DFT results

1. AlB2-type MoB₂, +2.25% shear strain between [0001] and [11-20]: DFT (LDA) (remark: doubtful: differences from other cells or methods may come from unequal k-meshes, smearings or other settings) wavenumber of the lowest-lying optical phonon at the Brillouin zone centre (negative if imaginary) 291.1 1/cm
2. face-centered cubic Ir: GFN1-xTB (tight binding) GH 108.6 GPa, Hill Young's modulus EH 278.3 GPa, single-crystal elastic constant C11 350.4 GPa, single-crystal elastic constant C12 142.9 GPa, single-crystal elastic constant C44 111.9 GPa, νH 0.281 [observed: shear modulus = 210 GPa (fcc), Young's modulus = 517 GPa, C11 = 580 GPa (fcc, 298 K), C12 = 242 GPa (single crystal, 300 K), C44 = 270 GPa (0 K), Poisson's ratio = 0.26 (fcc, 293 K)]
3. BaSnZr₂O₆ in Pmm2, -3.6% biaxial strain in the (010) plane: MACE-MPA-0 (machine-learned potential) average volume per atom 15 Å3/atom
4. TiV₂NbO₈ in Pm, +3% uniaxial strain along [001]: PBE+U magnetization M 0.2 μB per atom
5. SrAl₂Si₂ in P3̄m1, -1% uniaxial strain along [0001]: DFT-PBEsol average volume per atom 22 Å3/atom
6. ordered InP₀.₅As₀.₅ in P4̄m2, +2.25% uniaxial strain along [001]: revPBE+D3(BJ) average volume per atom 27 Å3/atom
7. HfSSe in P3̄m1: optB88-vdW theoretical lowest direct bandgap 1.640 eV
8. HgMnTe₂ in P4̄m2, -0.75% biaxial strain in the (001) plane: DFT-PBE εzz (z normal to the (001) plane) 1.035 %
9. MoSSe, two-dimensional crystal: DFT-PBEsol (remark: doubtful) ionisation energy 6.0 eV
10. PdAgCu₂ in P4/mmm, -0.75% biaxial strain in the (001) plane: SevenNet-0 (machine-learned potential) average volume per atom 14 Å3/atom
11. WMo3SeTe7 in P3m1, -0.75% biaxial strain in the (0001) plane: rVV10 theoretical lowest direct bandgap 0.795 eV
12. VNbTe₄ in P6̄m2: DFT (LDA) average DOS within approximately ±0.2 eV of the Fermi level 0.750 states/eV per atom, spin polarisation near the Fermi level -16.72 %, maximum local spin moment 0.839 μB
13. GeC₃Si₆ in Cm, +2% biaxial strain in the (001) plane: DFT-PBEsol longest C bond length in the first coordination shell 2.050 Å, εzz (z normal to the (001) plane) -1.384 %
14. Co2FeAl in Fm-3m, +1.5% uniaxial strain along [001]: DFT-PBE (remark: doubtful) average DOS within approximately ±0.2 eV of the Fermi level 0.256 states/eV per atom, spin polarisation near the Fermi level 70.52 %
15. CdGe₄Se₂Te₃ in I4mm: DFT-PBE formation energy from the elements -0.2 eV/atom
16. Sr2OCl2 in Cmmm, at 6 GPa: DFT-PBE effective mass of electrons 0.62 m₀